Calculated properties

## Sn₅Se₄Te [Immm]
PET-OMat-S (machine-learned potential) results
volume: 28.8 Å³ per atom

## Mg₄GaSn₅ [P4/mmm]
PBEsol results
remark: without LO-TO splitting
highest zone-center phonon: 201 cm⁻¹

## CoCu11 [C2/m], +4.5% biaxial strain in the (010) plane
HSE06 results
magnetic moment: 0.17 μB per atom

## MnBr2 [P4/nbm]
PBEsol results
calculated band gap: 1.47 eV
lab value: MnBr2 (P-3m1): band gap 5.1 eV (film, 2 layers, 1.7 K, scanning tunnelling spectroscopy)

## Cu₄ZnPb [P-1]
PET-OMat-S (machine-learned potential) results
shear modulus (Hill average): 12.25 GPa
Young's modulus (Hill average): 34.80 GPa
Poisson's ratio (Hill average): 0.421
longitudinal speed of sound in a polycrystal: 3.055 km/s
transverse speed of sound in a polycrystal: 1.128 km/s
elastic Debye temperature: 154.1 K

## HfTi₃Si₄ [Pmmm]
r²SCAN results
lattice constant a: 3.696 Å
lattice constant b: 4.302 Å
lattice constant c: 7.641 Å
density: 5.939 g/cm³
mean distance to the nearest neighbour: 2.640 Å

## C₆H₂F₄ [P2₁/c]
r2SCAN+D3(BJ) results
calculated band gap: 4.07 eV

## SnS [P-6m2]
vdW-DF-cx results
bulk modulus: 52 GPa
lab value: SnS (Pnma): bulk modulus 36.6 GPa (synchrotron powder XRD under pressure)

## Ti₄Pd₂Si₃Ge [Amm2]
LAK results
remark: doubtful: it includes the strain energy of another functional's geometry
formation energy: -0.65 eV per atom

## C₈H₄Cr₂Te₈P₂ [Cmce]
mBEEF results
hole mass (harmonic mean over directions): 2.144 m_e

## CsSnI2Br perovskite [P4/mmm]
PBEsol results
bulk modulus: 19 GPa

## CaPdPO₆ [P312], under biaxial strain of -2.4% in the (0001) plane
r²SCAN results
energy relative to the unstrained cell: 15.42 meV/atom
mean in-plane stress, positive in tension: -9.182 GPa